H2InF5 in #1 / rVV10 / volume per atom 12 Å³ per atom
HfAsP in #129 / DFT-PBEsol / volume per atom 17 Å³ per atom
SrCu in R-3m / optB88-vdW / volume per atom 31 Å³ per atom
CsBr2 in #12 / r²SCAN+D3(BJ)-ATM+SOC / volume per atom 44 Å³ per atom
BaNiF6 (barium hexafluoronickelate(IV)) in #166, +2% uniaxial strain along [1-100] / DFT-PBEsol / volume per atom 13 Å³ per atom
SrCa3Ru4P4 in I4mm / DFT-HSE06 / volume per atom 22 Å³ per atom
MgCu2SnTeSe3 in #8 / DFT-r2SCAN / volume per atom 25 Å³ per atom
PdSe2Br2Cl4 in #2, at 2 GPa / HSE06+D3 (remark: doubtful: it relaxed to a cell whose proportions differ from the given one's by over 8%) / volume per atom 26 Å³ per atom
RhPt5 in #10 / r²SCAN+D3(BJ)-ATM / volume per atom 15 Å³ per atom
VSn in P213 / DFT-PBEsol / volume per atom 17 Å³ per atom
Ruddlesden-Popper Sr2TiO4 in I4/mmm / DFT-PBEsol / volume per atom 13 Å³ per atom [lab value: volume = 13.58 Å³/atom (diffraction)]
RuCu2Al in #216 / SevenNet-0 (machine-learned potential) / volume per atom 13 Å³ per atom
HfAuGa in #216, +3% biaxial strain in the (001) plane / DFT-r2SCAN / volume per atom 21 Å³ per atom
K2NaAg3Sb2 in #166 / DFT-r2SCAN / volume per atom 30 Å³ per atom
YAu2Si2 in I4/mmm / r²SCAN+rVV10 / volume per atom 18 Å³ per atom
Pd4AuIn in #2 / DFT-HSE06 / volume per atom 16 Å³ per atom
ZrRhPdAu in #47 / DFT-PBEsol / volume per atom 16 Å³ per atom
Mg3InN3 in #123 / DFT-PBEsol / volume per atom 12 Å³ per atom
TiRuAl4 in #38 / DFT-PBEsol / volume per atom 15 Å³ per atom
CdPbAs2 in #115 / PET-OMAD-S (machine-learned potential) / volume per atom 29 Å³ per atom
MgNbVO2F8 in #8 / r²SCAN+D3(BJ) / volume per atom 15 Å³ per atom
AlAsGeSe in P3m1 / MACE-MPA-0+D3(BJ) (machine-learned potential) / volume per atom 25 Å³ per atom
Al2PAs in #115, -3% biaxial strain in the (110) plane / GFN1-xTB (tight binding) / volume per atom 21 Å³ per atom
CsAlTe2 in #15 / optPBE-vdW / volume per atom 42 Å³ per atom